Calculated properties

Within PET-OMAD-S (machine-learned potential), MgVAsO6 (space group Cm) (at 1.5 GPa) is found to have a V/N of 10.9 Å³/atom.

Within r²SCAN, HfZrSi2O8 (space group I-4m2) (at 3 GPa) is found to have a V/N of 10.7 Å³/atom.

Within PET-OMat-S (machine-learned potential), In3B5N8 (space group C2) is found to have a V/N of 11.3 Å³/atom.

Measurements on K3NaS2O8 (P-3m1) at ambient pressure find a volume of 14.59 Å³/atom (diffraction). K3NaS2O8 (space group P-3m1) (at 10 GPa) was studied in PET-MAD-S 1.6 (machine-learned potential), where its V/N equals 12.2 Å³/atom.

stage-1 LiC6 was studied in PBE, where its V/N equals 8.6 Å³/atom.

Mn2CoO3 (space group Immm) (-2.4% biaxial strain in the (001) plane) was studied in PBEsol, where its V/N equals 9.5 Å³/atom.

Measurements on Pd (Fm-3m) find a volume of 14.75 Å³/atom (diffraction). Within r²SCAN, hexagonal close-packed Pd is found to have a V/N of 15.0 Å³/atom.

Mg3SSeTe (space group P3m1) (-1% uniaxial strain along [11-20]) was studied in CHGNet 0.3.0 (machine-learned potential), where its V/N equals 27.8 Å³/atom.

Within MACE-MPA-0 (machine-learned potential), Na2Mn3TaO8 (space group R-3m) (remark: not the ground state) is found to have a V/N of 12.7 Å³/atom.

HfSnPtSe6 (space group P3m1) was studied in LDA, where its V/N equals 22.8 Å³/atom.

MnFeNi6 (space group P4/mmm) (-0.8% biaxial strain in the (001) plane) was studied in PET-OMat-S (machine-learned potential), where its V/N equals 11.1 Å³/atom.

SnGeO4 (space group Pmn21) (+4.5% uniaxial strain along [100]) was studied in PBEsol, where its V/N equals 10.9 Å³/atom.

CuIn2Al3O8 (space group Cm) (-0.5% biaxial strain in the (001) plane) was studied in LDA, where its V/N equals 10.7 Å³/atom.

Within optB88-vdW+U, Ba2PbHfO6 (space group P4/mmm) is found to have a V/N of 15.5 Å³/atom.

Na4MgAu (space group I422) was studied in PBE, where its V/N equals 29.2 Å³/atom.

MgAg2In (space group Fm-3m) (-3% uniaxial strain along [111]) was studied in PBEsol, where its V/N equals 18.0 Å³/atom.

Within PBE, TiSiC2 (space group R3m) (+1.6% uniaxial strain along [0001]) is found to have a V/N of 12.0 Å³/atom.

rock-salt SrTe (space group Fm-3m) (+3% biaxial strain in the (001) plane) was studied in PBEsol, where its V/N equals 38.1 Å³/atom.

PtNi3Si4 (space group Pm) (-1% biaxial strain in the (100) plane) was studied in PBE, where its V/N equals 12.9 Å³/atom.

Ti4Co7Ge6 (space group Im-3m) (at 3 GPa) was studied in PBE, where its V/N equals 13.0 Å³/atom.

Experimentally, unstrained Sc3BSn (Pm-3m) has a volume of 19.10 Å³/atom (diffraction). Sc3BSn (space group Pm-3m) (-2% uniaxial strain along [111]) was studied in PBEsol, where its V/N equals 19.2 Å³/atom.

CdCrF4 (space group I4/mcm) was studied in PBE, where its V/N equals 13.4 Å³/atom.

Al4PAs3 (space group Cm) was studied in PBEsol, where its V/N equals 22.3 Å³/atom.

Within MACE-MPA-0 (machine-learned potential), ZnCd3Te4 (space group P-43m) (-2.4% uniaxial strain along [110]) is found to have a V/N of 34.6 Å³/atom.

monoclinic CoSb2 (space group P21/c) was studied in PET-OMat-S (machine-learned potential), where its V/N equals 20.4 Å³/atom.

Within PBE+D4, rock-salt CsBr (space group Fm-3m) (-1.5% biaxial strain in the (001) plane) is found to have a V/N of 47.4 Å³/atom.

RuAs4 (space group P21/c) (+1% biaxial strain in the (100) plane) was studied in PBE, where its V/N equals 19.5 Å³/atom.

When C (Fd-3m) is measured, the volume is 5.67 Å³/atom (293 K, diffraction). Within LDA, C (space group Fd-3m) is found to have a V/N of 5.5 Å³/atom.

Within MACE-MPA-0+D3(BJ) (machine-learned potential), GdGaAl2O6 (space group R3) is found to have a V/N of 10.1 Å³/atom.

Within LDA, Ti3IrSi4 (space group Pm) (-2.25% uniaxial strain along [100]) is found to have a V/N of 13.7 Å³/atom.

Within PBEsol, MgHg3Se4 (space group Pm) is found to have a V/N of 28.3 Å³/atom.

Bi5SbSe6 (space group P3m1) was studied in PET-OMat-S+D3(BJ) (machine-learned potential), where its V/N equals 28.8 Å³/atom.